Simulation summary

HSE06 hybrid DFT run on Ag2MnSnS4 (space group I-4) finished: theoretical band gap = 1.80 eV; vs lab value: Ag2MnSnS4 (monoclinic): band gap 2.0 eV
r2SCAN meta-GGA run on Y6CN2 (space group C2/m), (10-1) face finished: surface energy = 1.01 J/m2
strained cells' stresses (r2SCAN) run on ZnAlBS4 (space group I-4) finished: longitudinal modulus, as AMSET was given it = 117 GPa
DD-r2SCANH with spin-orbit coupling run on Mg2CdO3 (space group I4/mmm) finished: theoretical band gap = 4.06 eV
Boltzmann equation in the hybrid HSE06 run on scheelite-type hafnium germanate, temperature: 300 finished: mean lattice thermal conductivity at 300 K by the Boltzmann equation in HSE06 = 12.36 W/(m K), lattice thermal conductivity in its worst direction at 300 K by the Boltzmann equation in HSE06 = 9.59 W/(m K), ratio of the best direction's lattice thermal conductivity to the worst's at 300 K by the Boltzmann equation in HSE06 = 1.43, mean width of the phonons, as a share of their frequency, at 300 K by the Boltzmann equation in HSE06 = 1.09 %, share of the lattice thermal conductivity that is tunnelling between modes at 300 K by the Boltzmann equation in HSE06 = 3.01 %
r2SCAN+U run on brownmillerite Ca2Cr2O5 finished: energy of formation = -2.68 eV/atom
r2SCAN+rVV10 run on Li2BeSiS4 (space group I-4) finished: density = 2.11 g/cm³, energy above competing phases = -14 meV/atom, cohesive energy = 4.25 eV/atom
r2SCAN meta-GGA run on ordered Ge0.125Si0.875 (space group P-43m) finished: lattice thermal conductivity along a at 300 K by the Boltzmann equation in r2SCAN = 68.61 W/(m K), lattice thermal conductivity along b at 300 K by the Boltzmann equation in r2SCAN = 68.61 W/(m K), lattice thermal conductivity along c at 300 K by the Boltzmann equation in r2SCAN = 68.61 W/(m K), free path beyond which half of the heat is carried at 300 K by the Boltzmann equation in r2SCAN = 334.4 nm, mean lattice thermal conductivity with one isotope of each element at 300 K by the Boltzmann equation in r2SCAN = 76.44 W/(m K), share of the heat-carrying phonons' scattering that is by four-phonon collisions at 300 K by the Boltzmann equation in r2SCAN = 5.0 %
r2SCAN meta-GGA run on BiNiIO6 (space group P-31c) finished: shear modulus = 63 GPa, Young's modulus = 165 GPa
r2SCAN meta-GGA run on h-yttrium indium oxide, temperature: 300, carriers: electrons, doping: 19 finished: longitudinal modulus, as AMSET was given it = 244 GPa
r2SCAN+U run on GdCuW2O8 (space group P-1) (remark: without scattering by spins) finished: lattice thermal conductivity along a at 300 K by the Boltzmann equation in r2SCAN+U = 1.06 W/(m K), lattice thermal conductivity along b at 300 K by the Boltzmann equation in r2SCAN+U = 1.24 W/(m K), lattice thermal conductivity along c at 300 K by the Boltzmann equation in r2SCAN+U = 1.12 W/(m K), lattice thermal conductivity in its best direction at 300 K by the Boltzmann equation in r2SCAN+U = 1.29 W/(m K), mean lattice thermal conductivity with one isotope of each element at 300 K by the Boltzmann equation in r2SCAN+U = 1.15 W/(m K)
r2SCAN meta-GGA run on Bi6MgO12 (space group R-3), (14-50) surface (remark: perhaps lowered by a distortion) finished: surface energy = 0.20 J/m2
r2SCAN meta-GGA run on AgCu2PS4 (space group I-42m) finished: volume = 18.4 Å³/atom
r2SCANh run on Bi2Si3O9 (space group P63/m) finished: static permittivity = 9.4
r2SCAN+rVV10 run on palmierite-type barium orthovanadate finished: bulk modulus = 84 GPa
r2SCAN+U run on CuMg4O2(AsO4)2 (space group P-1) (remark: without scattering by spins) finished: lattice thermal conductivity along a at 300 K by the Boltzmann equation in r2SCAN+U = 7.22 W/(m K), lattice thermal conductivity along b at 300 K by the Boltzmann equation in r2SCAN+U = 7.52 W/(m K), lattice thermal conductivity along c at 300 K by the Boltzmann equation in r2SCAN+U = 6.57 W/(m K), lattice thermal conductivity in its best direction at 300 K by the Boltzmann equation in r2SCAN+U = 8.69 W/(m K), mean lattice thermal conductivity with one isotope of each element at 300 K by the Boltzmann equation in r2SCAN+U = 6.94 W/(m K)
DFT (PBEsol) run on LaNb2Ge2 (space group I4/mmm) finished: volume = 20.2 Å³/atom
r2SCAN meta-GGA run on MnFeSi (space group P-3m1) finished: net moment = 0.00 μB/atom
r2SCAN0 run on brüggenite (Ca(IO3)2·H2O) finished: volume = 13.1 Å³/atom; vs lab value: volume 13.27 Å³/atom (diffraction)
r2SCAN, for the best-conducting or the mean polarisation run on Mg7Pt2Au2 (space group I4/mmm) finished: energy of the lowest plasmon for the best-conducting or the mean polarisation = 9.08 eV
r2SCAN meta-GGA run on Zr6PdBi2 (space group P-62m) finished: energy of formation = -0.47 eV/atom
r2SCAN+rVV10 run on Na2Zr(OH)6 (space group R3) finished: energy of formation = -1.78 eV/atom
r2SCAN+rVV10 run on LiVCl4 (space group C2/m) (remark: without scattering by spins) finished: lattice thermal conductivity along a at 300 K by the Boltzmann equation in r2SCAN = 1.19 W/(m K), lattice thermal conductivity along b at 300 K by the Boltzmann equation in r2SCAN = 6.01 W/(m K), lattice thermal conductivity along c at 300 K by the Boltzmann equation in r2SCAN = 2.24 W/(m K), mean lattice thermal conductivity with one isotope of each element at 300 K by the Boltzmann equation in r2SCAN = 3.07 W/(m K), lattice thermal conductivity in its best direction at 300 K by the Boltzmann equation in r2SCAN = 6.01 W/(m K)
r2SCAN meta-GGA run on wollastonite (calcium metasilicate) (space group P-1) finished: lattice thermal conductivity in its best direction at 300 K by the Boltzmann equation in r2SCAN = 5.74 W/(m K)
r2SCAN meta-GGA run on ScTa3O9 (space group P21/m), (102) face finished: surface energy = 1.03 J/m2
Boltzmann equation in r2SCAN run on Bi2SiO5 (space group Cmc21) finished: share of the lattice thermal conductivity that is tunnelling between modes at 300 K by the Boltzmann equation in r2SCAN = 22.60 %, ratio of the best direction's lattice thermal conductivity to the worst's at 300 K by the Boltzmann equation in r2SCAN = 3.00, lattice thermal conductivity in r2SCAN at 300 K in the worst direction = 1.07 W/(m K), mean width of the phonons, as a share of their frequency, at 300 K by the Boltzmann equation in r2SCAN = 4.15 %, mean lattice thermal conductivity at 300 K by the Boltzmann equation in r2SCAN = 2.01 W/(m K)
Boltzmann equation in r2SCAN run on CaHfN2 (space group R-3m) finished: share of the lattice thermal conductivity that is tunnelling between modes at 300 K by the Boltzmann equation in r2SCAN = 1.44 %, ratio of the best direction's lattice thermal conductivity to the worst's at 300 K by the Boltzmann equation in r2SCAN = 1.64, lattice thermal conductivity in its worst direction at 300 K by the Boltzmann equation in r2SCAN = 10.29 W/(m K), mean width of the phonons, as a share of their frequency, at 300 K by the Boltzmann equation in r2SCAN = 2.16 %, mean lattice thermal conductivity at 300 K by the Boltzmann equation in r2SCAN = 14.65 W/(m K)
r2SCAN meta-GGA run on Y4Ir7Ge6 (space group Im-3m), (110) face finished: surface energy = 1.84 J/m2
r2SCAN meta-GGA run on Hf4NiP (space group I422) finished: bulk modulus = 148 GPa
HSE06 hybrid DFT run on ordered Mg0.5Cd0.5O (space group R-3m) (remark: or more) finished: least vertical distance from the electrons' band to the next, near its edge, in HSE06 = 3 eV
r2SCAN meta-GGA run on Bi2CuO4 (space group P4/ncc) finished: shear modulus = 28 GPa, Young's modulus = 73 GPa
r2SCAN meta-GGA run on Sc2AlB6 (space group Pbam) finished: energy of formation = -0.69 eV/atom